With r2SCAN, we obtain for orthorhombic TiCu₃Al₈ [No. 21] (under 12 GPa) a lattice parameter a of 4.836 Å, a cell parameter along the b axis of 8.636 Å, a lattice constant c of 8.056 Å, a density of 4.485 g/cm^3 and a ⟨d_NN⟩ of 2.469 Å. With LAK, we obtain for tetragonal Cs₂PdHgBr₆ [No. 139] a median optical excitation energy of 3.656 eV. Calculations on trigonal TiNb₃O₈ [No. 164] with r²SCAN+D3(BJ) yield a formation energy per atom of -2.69 eV per atom. Calculations on orthorhombic hafnium(IV) selenide [No. 62] with HSE06+D3(BJ) yield a formation energy per atom of -1.39 eV per atom. With optPBE-vdW, we obtain for trigonal CsZnInCl₆ [No. 149] a cell volume per atom of 32.1 Å3/atom. With PET-OMAD-S (machine-learned potential), we obtain for Nb3SeS [Cmcm] (remark: doubtful: it includes the strain energy of another functional's geometry) a formation energy per atom of -0.77 eV per atom. With AM05, we obtain for hexagonal Mg₂WMoN₄ [No. 187] a formation energy per atom of -1.18 eV per atom. Calculations on hexagonal HfSTe [No. 187] with rev-vdW-DF2 yield a density of electronic states g(E) within roughly 0.2 eV on either side of the Fermi level of 0.498 states/eV per atom. With MACE-MPA-0 (machine-learned potential), we obtain for cubic TiRuAl₂ [No. 216] (+1.5% isotropic strain within the (111) plane) a cell volume per atom of 15.0 Å3/atom. With MACE-MPA-0 (machine-learned potential), we obtain for rhombohedral Ba₄O₃ [No. 166] (under 1 GPa) a cell volume per atom of 26.7 Å3/atom. With r2SCAN, we obtain for tetragonal ErCoC [No. 131] (-0.8% uniaxial deformation along [100]) a magnetic moment per atom of 1.32 μB per atom. Calculations on MnFe3N4 [Pc] with MACE-MPA-0 (machine-learned potential) yield an aggregate shear-wave velocity V_S of 1.560 km s⁻¹ and a Debye characteristic temperature from elastic data of 248.5 K. With HSE06, we obtain for triclinic C₁₀H₂₂MnN₄O₁₆P₄ [No. 2] (under 5 GPa) a largest local magnetic moment (spin contribution) of 4.382 Bohr magnetons. Calculations on Fe6AlSi [R-3m] with r2SCAN yield a computed VBM–CBM gap of 0.00 eV. With r2SCAN, we obtain for trigonal Ag₇Ni₂Sn₃ [No. 156] a density of electronic states g(E) within roughly 0.4 eV on either side of the Fermi level of 0.513 states/eV per atom, a spin polarization around the Fermi energy of -25.68 % and a largest local magnetic moment (spin contribution) of 0.486 Bohr magnetons. Experiment gives Sb2Te3 (R-3m) a volume of 31.97 Å³/atom (302 K, diffraction). With PBEsol, we obtain for tetragonal diantimony tritelluride [No. 109] a cell volume per atom of 33.5 Å3/atom. With r2SCAN, we obtain for Y2Sc2BiTe3 [Cmmm] a lattice parameter a of 8.589 Å, a cell parameter along the b axis of 12.19 Å, a lattice constant c of 4.294 Å, a density of 6.350 g/cm^3 and a ⟨d_NN⟩ of 3.030 Å. Calculations on tetragonal Nb₂CoIrNi₈ [No. 115] (-1.6% uniaxial deformation along [100]) with r2SCAN yield a magnetic moment per atom of 0.34 μB per atom. With GAM, we obtain for tetragonal HfPt₂Ni [No. 139] a Debye characteristic temperature from elastic data of 312.1 K. With r2SCAN, we obtain for C15 ScNi₂ a softest optical mode frequency at q = 0 (negative if unstable) of 121.7 1/cm. Calculations on tetragonal Mn₃Co₄ [No. 107] with MEAM (force field) yield a bulk modulus of 175 GPa. Measurements on Ni8N (Fm-3m) find a = 7.25 Å (film, electron diffraction). With PBEsol, we obtain for Ni8N [Fm-3m] (no spin) a lattice parameter a of 7.113 Å, a density of 8.925 g/cm^3 and a ⟨d_NN⟩ of 1.982 Å. Calculations on rhombohedral GeSi₈C [No. 160] (-4.5% uniaxial deformation along [11-20]) with r2SCAN yield a mean transverse normal strain of 1.029 %. With LDA, we obtain for tetragonal Ce₂CuRuSi₂ [No. 115] (+1.5% isotropic strain within the (001) plane) a magnetic moment per atom of 0.14 μB per atom. With r2SCAN, we obtain for tetragonal CuGaSeS [No. 81] an electron effective mass of 0.12 m_e. With r²SCAN+rVV10, we obtain for orthorhombic CuAg₃Mo₂Te₈ [No. 22] (+1% isotropic strain within the (010) plane) a strain energy of 1.145 meV per atom and an average in-plane stress (σ_xx + σ_yy)/2 (tensile > 0) of 0.620 GPa. Calculations on rhombohedral WC₂ [No. 166] (using the WB₂ cell parameters) with WC yield a density of electronic states g(E) within roughly 0.2 eV on either side of the Fermi level of 0.352 states/eV per atom and a ⟨v_F⟩ of 7.270 10⁵ m/s. Calculations on orthorhombic Cu₂ZnGeS₂Se₂ [No. 42] with MS2 (remark: doubtful: it includes the strain energy of another functional's geometry) yield a formation energy per atom of -0.35 eV per atom. With PBEsol+D3, we obtain for RbBeP [P63/mmc] a bulk modulus of 46 GPa. With HISS, we obtain for orthorhombic Ba₃NiRu₂Ir₃As₆ [No. 22] a density of electronic states g(E) within roughly 0.4 eV on either side of the Fermi level of 0.422 states/eV per atom. With r2SCAN, we obtain for monoclinic Mg₃Al₂SiO₈ [No. 8] an electron effective mass of 0.38 m_e. Calculations on beta-BaHfP₂O₈ with PBEsol yield a median optical excitation energy of 10.66 eV.